Simulation summary

With GGA-PBE, we obtain for a free-standing 2D crystal of MoNbS₄ in No. 8 (2L) an electronic DOS in a window of about ±0.2 eV centered on the Fermi energy of 0.336 states/eV per atom. Calculations on SnTiSe₄ in No. 12 with vdW-DF-cx (remark: doubtful: it includes the strain energy of another functional's geometry) yield an E_form of -0.70 eV/atom. Calculations on the (001) Pd₂Pt₃ surface in No. 12 (4.4 Å thin film) with GGA-PBEsol yield a work function φ of 5.08 eV. With CHGNet 0.3.0+D3(BJ) (machine-learned potential), we obtain for a free-standing 2D crystal of 4H-SnSe₂ (2L) a cleavage energy E_cl of 0.40 J m⁻². Calculations on Sc4In3AlN8 in Cm with GGA-PBEsol (remark: doubtful) yield an electron effective mass of 0.46 m_e. Calculations on P substituting for Sb (next to 1 Cd and 3 Sn) in CdSnSb2 in R3m (1 in 14) with PBE+D3 yield an electronic DOS in a window of about ±0.4 eV centered on the Fermi energy of 0.265 states/eV per atom. Calculations on a neutral Nb vacancy defect (Vac_Nb) in ordered Na₀.₅Li₀.₅Ta₀.₅Nb₀.₅O₃ in No. 146 (periodic cell with 40 atoms) with HSE03 yield a calculated largest energy gap near the Fermi level of 1.679 eV, a calculated energy of the lowest unoccupied state relative to the highest occupied state of 0.719 eV, a net spin magnetisation per cell of 5 μB and a largest on-site spin moment of 0.666 μB. With r²SCAN, we obtain for ordered Si₀.₃₇₅Ge₀.₆₂₅ in No. 215 a modulus of rigidity (Hill average) of 61.62 GPa, a VRH Young's modulus of 147.5 GPa, a mixing energy relative to Ge and Si in the Fd3̄m structure of 12.02 meV atom⁻¹, a polycrystalline Poisson's ratio ν (Hill average) of 0.197, an empirically estimated Vickers hardness of 9.305 GPa and a speed of sound (longitudinal, polycrystalline) of 6.173 km s⁻¹. With HSE06, we obtain for ordered In₀.₅Ga₀.₅As in No. 31 a calculated E_gap of 0.67 eV. In the lab, In0.5Ga0.5As (alloy, F-43m) shows a band gap of 0.81 eV. Calculations on the (100) surface of BAl2P2As in Imm2 (7.3 Å film) with PBE0@PBE yield an electron affinity of 3.97 eV. Calculations on a K-for-Sr substitution (K_Sr) in SnZrSr₂O₆ in No. 87 (substituted fraction x = 1/6) with GGA-PBE (remark: doubtful: the moment doesn't fit the electron count, so bands are partly filled on this k-mesh) yield a net spin magnetisation per cell of 0.794 μB and a largest on-site spin moment of 0.054 μB. With GGA-PBEsol, we obtain for the (010) ordered Mg₀.₅Zn₀.₅O surface in No. 26 (5.6 Å thin film) an E_surf of 1.24 J m⁻². With rev-vdW-DF2, we obtain for the (112̄0) HfN surface in No. 186 (6.9 Å thin film) a work function φ of 3.87 eV. Experiment gives HfN (Fm-3m) a work function of 3.7 eV. Calculations on the (010) ordered Ga₀.₈Al₀.₂As₀.₈Sb₀.₂ surface in No. 8 (6.1 Å thin film) with MACE-MPA-0 (machine-learned potential) yield an E_surf of 0.54 J m⁻². With r²SCAN, we obtain for the (101̄0) Mo₂Nb surface in No. 164 (7.7 Å thin film) a ⟨d_NN⟩ of 2.579 Å, a z_max − z_min of the slab's atomic positions of 6.093 Å and a smallest interatomic separation of 2.535 Å. Calculations on a free-standing 2D crystal of CdCl₂ in No. 166 (2L) with LDA (VWN) yield a calculated minimum direct energy gap of 3.519 eV. When bulk CdCl2 (R-3m) is measured, the band gap is 6.4 eV (single crystal, near-normal-incidence reflectance).